Nb6SrO16 (space group Cm, monoclinic) by HSE06 -> calculated smallest direct gap 4.48 eV, ρ 5.03 g/cm³, energy above the convex hull of competing phases 15 meV/atom
cobalt blue (CoAl2O4) by HSE06 -> calculated smallest direct gap 5.19 eV [experiment: CoAl2O4 (Fd-3m): band gap = 3.9 eV (powder, nanostructure, diffuse reflectance)]
Pt3ZnO6 (space group Cmmm, orthorhombic) by HSE06 -> calculated smallest direct gap 1.28 eV, calculated band gap with SOC 1.11 eV
lithium niobate-type magnesium titanate by HSE06 -> calculated smallest direct gap 5.39 eV, ρ 3.94 g/cm³, energy above the convex hull of competing phases 24 meV/atom [experiment: MgTiO3 (R-3): band gap = 3.7 eV (298 K); MgTiO3 (hexagonal, R-3): density = 4 g/cm³ (approximate)]
V3Sc2O8 (space group C2/m, monoclinic) by HSE06 -> calculated smallest direct gap 1.96 eV
BeZn3Te4 (space group I-42m, tetragonal) by HSE06 -> calculated smallest direct gap 2.73 eV
wurtz-stannite MgCu2SiSe4 by HSE06 -> calculated smallest direct gap 2.11 eV, ρ 4.61 g/cm³, energy above the convex hull of competing phases -16 meV/atom [experiment: density = 4.676 g/cm³ (orthorhombic, single crystal, calculated from X-ray cell)]
FeLa3O6 (space group Cmc21, orthorhombic) by r2SCANh -> calculated smallest direct gap 4.46 eV, calculated band gap with SOC 3.88 eV, ρ 5.98 g/cm³, energy above the convex hull of competing phases 4 meV/atom
Sn3In2S7 (space group P21/m, monoclinic) by r2SCANh -> calculated smallest direct gap 1.14 eV, calculated band gap with SOC 1.14 eV, ρ 4.85 g/cm³, energy above the convex hull of competing phases 47 meV/atom
Hg2MgSe2S (space group Cmc21, orthorhombic) by HSE06 -> calculated smallest direct gap 1.28 eV
GeAs2O5 (space group Pnma, orthorhombic) by HSE06 -> calculated smallest direct gap 3.40 eV, calculated band gap with SOC 2.86 eV
Cu2SnSe2S (space group Cc) by HSE06 -> calculated smallest direct gap 0.29 eV
BiAlCdTe (space group R3m, rhombohedral) by HSE06+D3 -> calculated smallest direct gap 0.88 eV, ρ 6.22 g/cm³, energy above the convex hull of competing phases 38 meV/atom
dolomite-type SrSnB2O6 by HSE06 -> calculated smallest direct gap 6.29 eV, calculated band gap with SOC 5.77 eV
BaNaSbSe3 (space group P21/c, monoclinic) by r2SCANh -> calculated smallest direct gap 2.38 eV, ρ 4.66 g/cm³, energy above the convex hull of competing phases -10 meV/atom
Be2MgSe3 (space group Cc, monoclinic) by HSE06 -> calculated smallest direct gap 3.83 eV